LaLuScAu<sub>3</sub> (I4/mmm, No. 139)
functional: PBEsol
volume: 21.6 Å³ per atom

B2 NiMn
functional: MEAM (force field)
volume: 11.7 Å³ per atom
measured: volume 13.23 Å³/atom (diffraction)

Hf<sub>2</sub>SiAsTe<sub>2</sub> (P-4m2, No. 115)
functional: rVV10
volume: 23.8 Å³ per atom

CsKSb2SSe3 (P1), -1.5% biaxial strain in the (001) plane
functional: r²SCAN
volume: 36.1 Å³ per atom

SrO<sub>2</sub> (C2/c, No. 15)
functional: PET-OMAD-S (machine-learned potential)
volume: 14.7 Å³ per atom
measured: SrO2 (I4/mmm): volume 13.76 Å³/atom (diffraction)

ordered ScTiSi<sub>0.25</sub>Ge<sub>0.75</sub> (I4mm, No. 107)
functional: r²SCAN
volume: 18.4 Å³ per atom

LaMgNi2Ga2 (C2/m)
functional: HSE12s
volume: 18.2 Å³ per atom

Ti<sub>2</sub>NbMoN<sub>2</sub> (P4mm, No. 99)
functional: PBEsol
volume: 12.1 Å³ per atom

Li<sub>3</sub>N (Pm-3m, No. 221), +3% uniaxial strain parallel to [001]
functional: PBEsol
volume: 14.7 Å³ per atom
measured: unstrained Li3N (P6/mmm): volume 11.36 Å³/atom (diffraction)

W<sub>2</sub>IrCo (I4/mmm, No. 139)
functional: PBEsol
volume: 13.8 Å³ per atom

ordered In<sub>0.5</sub>Ga<sub>0.5</sub>S<sub>0.5</sub>Se<sub>0.5</sub> (P3m1, No. 156)
functional: PBEsol+D3(BJ)
volume: 23.6 Å³ per atom

O (Cmcm, No. 63), at 1.5 GPa
functional: rVV10
volume: 10.9 Å³ per atom

NaSbN<sub>2</sub> (R-3m, No. 166)
functional: PET-OMAD-S (machine-learned potential)
volume: 12.6 Å³ per atom

Ag2In2SeS3 (C2), +1% biaxial strain in the (001) plane
functional: r²SCAN
volume: 25.6 Å³ per atom

Ti<sub>3</sub>TaC<sub>2</sub> (R-3m, No. 166)
functional: HSEsol+SOC
volume: 13.0 Å³ per atom

ordered BeCd<sub>0.5</sub>Zn<sub>0.5</sub>S<sub>2</sub> (P3m1, No. 156)
functional: GAM
volume: 19.1 Å³ per atom

Pb2BO3Br (P321)
functional: r²SCAN
volume: 20.9 Å³ per atom

PtAgC<sub>4</sub>N<sub>4</sub> (Cmcm, No. 63)
functional: r2SCAN+D3(BJ)
volume: 17.8 Å³ per atom

ordered Mg<sub>0.25</sub>Cd<sub>0.75</sub>S (R3m, No. 160)
functional: r2SCAN+D3(BJ)
volume: 24.3 Å³ per atom

FeMn<sub>4</sub> (I4/m, No. 87)
functional: SevenNet-0 (machine-learned potential)
remark: not the ground state
volume: 10.7 Å³ per atom

ordered BeZn<sub>1.5</sub>Cd<sub>0.5</sub>SeTe<sub>2</sub> (C2, No. 5)
functional: r²SCAN
volume: 25.5 Å³ per atom

In5P4Sb (Cm)
functional: MACE-MPA-0 (machine-learned potential)
volume: 28.2 Å³ per atom

TiC (P-6m2)
functional: PBEsol
volume: 10.5 Å³ per atom
measured: TiC (Fm-3m): volume 10.13 Å³/atom (diffraction)

AlB<sub>2</sub>N<sub>2</sub>P (I-4m2, No. 119), at 10 GPa
functional: vdW-DF3-opt1
volume: 9.0 Å³ per atom